β′-AgZn (Pm-3m): calculated and measured properties

C11
- calculated, PBE+D3(BJ): 119.7 GPa
- calculated, DFT (LDA): 141.3 GPa
- calculated, DFT-r2SCAN: 116.7 GPa
- calculated, PET-OMat-S (machine-learned potential): 89.82 GPa
- calculated, CHGNet 0.3.0 (machine-learned potential): 85.66 GPa
- calculated, SevenNet-l3i5 (machine-learned potential): 88.81 GPa
- calculated, DFT-PBE: 97.69 GPa
- calculated, optB88-vdW: 91.9 GPa
- calculated, SevenNet-0 (machine-learned potential): 83.58 GPa
- calculated, PBE+D3: 82.07 GPa
- calculated, DFT-PBEsol: 123.7 GPa
- calculated, WC: 121.3 GPa
- calculated, vdW-DF-C09: 133.8 GPa
- calculated, PET-OMAD-S (machine-learned potential): 113.2 GPa
- experiment: 101.9 GPa (ultrasonic pulse-echo data of Matsuo 1980)

Debye temperature
- calculated, DFT-r2SCAN: 227 K
- experiment: 217.1 K (polycrystal, calorimetric, adiabatic calorimetry)

Volume
- calculated, DFT-r2SCAN: 15.52 Å³/atom
- calculated, PET-OMAD-S (machine-learned potential): 15.11 Å³/atom
- calculated, vdW-DF: 17.2 Å³/atom
- calculated, DFT-PBE: 16.14 Å³/atom
- calculated, CHGNet 0.3.0 (machine-learned potential): 16.14 Å³/atom
- calculated, DFT (LDA): 14.53 Å³/atom
- calculated, revTPSS: 14.79 Å³/atom
- calculated, DFT-PBEsol: 15.14 Å³/atom
- calculated, MS2: 15.12 Å³/atom
- calculated, AM05: 15.01 Å³/atom
- calculated, SevenNet-l3i5 (machine-learned potential): 16.27 Å³/atom
- calculated, optB88-vdW: 15.92 Å³/atom
- calculated, MACE-MPA-0 (machine-learned potential): 16.09 Å³/atom
- calculated, PET-MAD-S 1.6 (machine-learned potential): 15.57 Å³/atom
- experiment: 15.72 Å³/atom (diffraction)